Calculated properties

DFT (PBE) predicts that ZrNbTi2O8 (C222) (+0.8% equibiaxial strain in (010)) has a lattice parameter a of 5.595 Å, a cell length b of 9.919 Å, a lattice parameter c of 5.592 Å, a mass density of 4.365 g/cc, an average nearest-neighbor distance of 2.005 Å and a shortest Zr–neighbor distance in the first coordination shell of 2.078 Å. PBE+D3(BJ) predicts that AsTaF8 (Cmmm) (external pressure of 1.5 GPa) has a lattice parameter a of 5.757 Å, a cell length b of 7.141 Å, a lattice parameter c of 6.777 Å, a mass density of 4.861 g/cc and an average nearest-neighbor distance of 1.905 Å. DFT (PBE) predicts that LaOH (Fddd) (external pressure of 12 GPa) has a lattice parameter a of 7.392 Å, a cell length b of 8.987 Å, a lattice parameter c of 11.29 Å, a mass density of 5.525 g/cc, an average nearest-neighbor distance of 2.294 Å and a shortest H–neighbor distance in the first coordination shell of 2.277 Å. PBE+D3(BJ) gives beta-Sb2Te3 (C2/m) (at 1 GPa) a lattice parameter a of 15.04 Å, a cell length b of 4.217 Å, a lattice parameter c of 9.473 Å, a mass density of 6.943 g/cc, an average nearest-neighbor distance of 2.894 Å and a shortest Sb–neighbor distance in the first coordination shell of 2.885 Å. Measurements on Sb2Te3 (R-3m) at ambient pressure find a density of 6.5 g/cm³ (300 K). DFT (PBE) predicts that LiCoF4 (P21/c) (treated as non-magnetic) has a lattice parameter a of 5.555 Å, a cell length b of 4.514 Å, a lattice parameter c of 5.313 Å, a mass density of 3.839 g/cc and an average nearest-neighbor distance of 1.876 Å. Measurements on LiCoF4 (P21/c) find a = 5.447, c = 5.54 Å (Guinier X-ray powder diffraction, on the paper's own axes). DFT (PBEsol) predicts that Ru5Ni3 (Pmm2) (-3.6% equibiaxial strain in (001)) has a lattice parameter a of 2.555 Å, a cell length b of 3.978 Å, a lattice parameter c of 9.369 Å, a mass density of 11.88 g/cc, an average nearest-neighbor distance of 2.494 Å and a shortest Ni–neighbor distance in the first coordination shell of 2.483 Å. DFT (PBE) gives IrCoCu2Al4 (Cmm2) (uniaxially strained by +0.75% along [010]) a lattice parameter a of 5.061 Å, a cell length b of 8.095 Å, a lattice parameter c of 5.146 Å, a mass density of 7.659 g/cc, an average nearest-neighbor distance of 2.534 Å and a shortest Co–neighbor distance in the first coordination shell of 2.538 Å. DFT-LDA predicts that ZrTiNi2Si4 (Pm) has a lattice parameter a of 5.052 Å, a cell length b of 3.779 Å, a lattice parameter c of 5.523 Å, a mass density of 5.808 g/cc, an average nearest-neighbor distance of 2.404 Å and a lattice angle β of the conventional cell of 90.34 deg. DFT (PBEsol) gives NaLaMn2O6 (P4/mmm) (uniaxially strained by +0.8% along [110]) (remark: not the ground state) a lattice parameter a of 3.757 Å, a lattice parameter c of 7.577 Å, a mass density of 5.711 g/cc, an average nearest-neighbor distance of 2.019 Å, a shortest La–neighbor distance in the first coordination shell of 2.583 Å and a maximum first-shell La–neighbour separation r_max of 2.670 Å. DFT-LDA gives ordered Si0.5Ge2.5N4 (Pm) (+1.5% equibiaxial strain in (001)) a lattice parameter a of 8.065 Å, a cell length b of 3.089 Å, a lattice parameter c of 7.913 Å, a mass density of 4.924 g/cc, an average nearest-neighbor distance of 1.811 Å and a shortest N–neighbor distance in the first coordination shell of 1.732 Å. r2SCAN meta-GGA gives Ta2NbN3 (P3) (uniaxially strained by -2.4% along [11-20]) a lattice parameter a of 5.218 Å, a lattice parameter c of 5.844 Å, a mass density of 12.17 g/cc, an average nearest-neighbor distance of 2.071 Å, a shortest Nb–neighbor distance in the first coordination shell of 2.027 Å and a maximum first-shell Nb–neighbour separation r_max of 2.186 Å. DFT (PBEsol) gives HfTa2NbC4 (I4/mmm) a lattice parameter a of 4.479 Å, a lattice parameter c of 8.955 Å, a mass density of 12.60 g/cc, an average nearest-neighbor distance of 2.239 Å, a shortest C–neighbor distance in the first coordination shell of 2.238 Å and a maximum first-shell C–neighbour separation r_max of 2.240 Å.